First-principles data

crystal  space group  functional  result  measured
potassium metaphosphate  P21/c, #14  r2SCAN  energy offset between the first and second valence bands 0.00 eV  -
LaAcInN3  P21/m  r2SCAN  average electron effective mass 0.96 mₑ  -
K2CeSnTe4  P2/m, #10  HSE06  computed band gap Eg 0.00 eV  -
K2Mg3F8  C2/m, #12  r2SCAN shifted to the HSE06 gap  direct absorption onset at α = 1 μm⁻¹ 8.90 eV; computed E_onset − Eg 0.19 eV; direct absorption onset at α = 10 μm⁻¹ 9.59 eV; α at 589 nm (direct transitions only) 0.00 per μm; ideal solar cell efficiency for a 0.5 μm thick absorber with direct absorption only 0.0 %  -
Sc4P2SeS  I-4m2, #119  r2SCAN  ε2^inter(3 eV) 7.5; ε2^inter(5 eV) 7.9  -
Rb2CuBr2Cl2  Cmce, #64  r2SCAN+U+rVV10  Cl-site Vzz 14.9 ×10²¹ V/m²; EFG asymmetry parameter η at the Cl site 0.20; modulus of the chlorine nuclear quadrupole coupling e²Qq/h 29.4 MHz; maximum chlorine nuclear quadrupole resonance (NQR) frequency 14.8 MHz  -
TlMoBr6  P-1, #2  HSE06  computed direct gap Eg^dir 1.00 eV  -
AgNb4O9(AsO4)  Cmcm, #63  r2SCAN with spin–orbit coupling  hole-band spin splitting 0.00 meV; valence-band spin-splitting constant 0.00 eV Å; spin-orbit-induced spin splitting in the conduction band 0.00 meV; spin-splitting coefficient αCB 0.00 eV Å  -
Ti6Sn2Si  P-62m, #189  r2SCAN  bulk modulus K 121 GPa  -
Zr2Pd3Au4  C2/m, #12  r2SCAN  ħω_p 3.32 eV; √⟨v_F²⟩ 4.60 ×10⁵ m/s; ρλ 22.1 ×10⁻¹⁶ Ω m²; lowest Drude plasma frequency 3.05 eV; max. plasma freq. 3.75 eV; resistivity × MFP along the best axis 18.0 ×10⁻¹⁶ Ω m²  -
K3FeOs2O9  P-3m1, #164  r2SCAN+U  ΔHf -1.60 eV atom⁻¹  -
gamma-BiBO  P21/c, #14  r2SCAN  bulk modulus K 145 GPa  BiB3O6 (C2): bulk modulus 38 GPa (high-pressure powder XRD)